Calculated properties

Al<sub>5</sub>Ni (C2/m), [100] axis strained uniaxially by -1.5% / DFT-PBE / volume 14.9 Å³ per atom
Pt<sub>3</sub>InAgO<sub>8</sub> (R3m) / PW91 / volume 13.3 Å³ per atom
NaInO (P4/mmm) / WC / volume 16.8 Å³ per atom
Ir<sub>3</sub>LaB<sub>2</sub> (P6/mmm) / DFT (r2SCAN) (remark: doubtful) / volume 13.9 Å³ per atom [experiment: volume 13.82 Å³/atom (diffraction)]